[PET-OMat-S (machine-learned potential)] MnCoPd3Ni3 in P-4m2, -1.5% (100) biaxial strain: energy relative to the unstrained cell = 3.295 meV/atom, mean in-plane stress, positive in tension = -2.825 GPa
[PW91] TaSbO5 in I4mm: mean electron effective mass = 0.94 electron masses
[DFT-PBE] Ba4Ni5P5 in Cmcm: net magnetic moment = 0.00 μB per atom
[WC] TaB in Fm-3m: density of states within about 0.2 eV of the Fermi level = 0.183 states/eV per atom, mean Fermi velocity = 6.372 10⁵ m/s
[PBE+D3(BJ)] CuGaOSe in Pmm2, under 2 GPa pressure: density = 6.314 g/cm³, mean distance to the nearest neighbour = 2.161 Å, mean distance from the Cu site to its 8 nearest neighbours = 2.652 Å
[DFT-PBE] SnZnTe2 in R-3m (remark: doubtful: it includes the strain energy of another functional's geometry): formation energy = -0.20 eV per atom
[DFT (r2SCAN)] MgO in Fm-3m, at 1.5 GPa: mean electron effective mass = 0.37 electron masses
[DFT (LDA)] GaSbTe3 in Immm: density of states within about 0.2 eV of the Fermi level = 0.390 states/eV per atom
[GW (G0W0 from PBEsol)] SnC in P63mc: calculated band gap = 1.41 eV
[DFT-PBE] ZrTi3NbN5 in I4mm: lattice constant a = 3.093 Å, lattice constant c = 21.78 Å, density = 6.340 g/cm³, mean distance to the nearest neighbour = 2.118 Å, shortest distance from Ti to its first shell of neighbours = 2.059 Å, longest distance from Ti to its first shell of neighbours = 2.236 Å
[DFT-PBEsol] beta-ZnP2O6, -1% (001) biaxial strain: longest distance from O to its first shell of neighbours = 1.616 Å, strain normal to the (001) plane = 0.513 %
[HSE06@PBE] PbBr2, sheet: electron affinity = 3.93 eV
[SevenNet-l3i5 (machine-learned potential)] 3C-SiC, +3% uniaxial strain parallel to [110]: volume = 10.7 Å³ per atom [expt.: unstrained SiC (F-43m): volume = 10.35 Å³/atom (diffraction)]
[DFT-PBEsol] α-quartz SiO2 in P3121, -2.4% (0001) biaxial strain: strain normal to the (0001) plane = 0.467 %
[DFT-PBE] Li2BiNbO6 in R3: density = 5.998 g/cm³, mean distance to the nearest neighbour = 1.984 Å, lattice constant a = 5.279 Å, lattice constant c = 14.17 Å, mean distance from the Bi site to its 6 nearest neighbours = 2.139 Å
[r2SCAN+D3(BJ)] ordered Cs0.5K0.5GeBr3 in Pm, -2% uniaxial strain parallel to [100]: energy relative to the unstrained cell = 1.019 meV/atom, uniaxial stress, positive in tension = -0.450 GPa
[PBE+U] MnNi5O8 in F-43m: lattice constant a = 8.335 Å
[DFT (r2SCAN)] ordered Si0.875Ge0.125 in P-43m, +2.4% biaxial (001) strain at constant perpendicular cell length: energy relative to the unstrained cell = 15.43 meV/atom, mean in-plane stress, positive in tension = 4.840 GPa
[HSE06@PBE] orthorhombic Ag2SO4, -2% (100) biaxial strain: calculated smallest direct gap = 3.296 eV
[GW (G0W0 from PBE)] ordered InP0.5As0.5 in P-4m2: calculated smallest direct gap = 0.815 eV
[DFT (r2SCAN)] Ga4N2PAs in I-42m: volume = 16.0 Å³ per atom
[DFT (LDA)] ordered Ge0.1Si0.9 in I-4 (remark: doubtful): mean electron effective mass = 0.25 electron masses
[DFT (r2SCAN)] ordered Ge0.5Si2.5N4 in Pm: static dielectric constant = 7.9
[DFT-PBEsol] Bi2RuVO6 in P4/mmm, under 12 GPa pressure: volume = 11.2 Å³ per atom